1. K2SiAs2 (space group Ibam, no. 72): r2SCAN+rVV10 bulk modulus 26 GPa, shear modulus 12 GPa, modulus of elasticity in tension 31 GPa
2. La(CN2)Br (space group P21/m, no. 11): r2SCAN theoretical VBM–CBM gap 3.62 eV
3. cesium chromate (space group C2/m, no. 12): PBE mean atomic volume 22.9 A^3/atom; vs observed: Cs2CrO4 (Pnma): volume = 20.71 Å³/atom (diffraction)
4. ScRh3B (space group Pm-3m), compare: mixture: RPBE against the same mixture RPBE reaction energy for formation from the competing phases -44 meV per atom
5. MgSn(CO3)2 (space group R-3): r2SCAN shear modulus 38 GPa, modulus of elasticity in tension 100 GPa
6. Ca4Cu5O10 (calcium copper oxide) (space group C2/m, no. 12): r2SCAN (remark: the magnetic order is undecided) maximum magnetic moment on an individual atom 0.61 μB, spontaneous magnetization 0.05 T, unsigned degree of spin polarisation at E_F 2 %, E(lowest non-FM order) − E(FM) -1 meV per magnetic atom
7. Y-Mn-Co-Ni compound Y2MnCo2Ni (space group C2/m, no. 12): r2SCAN ΔH_f -0.17 eV atom⁻¹
8. ferric arsenate (space group Pmn21, no. 31): r2SCAN+U mean atomic volume 11.1 A^3/atom; vs observed: FeAsO4 (P21/c): volume = 12.36 Å³/atom (diffraction)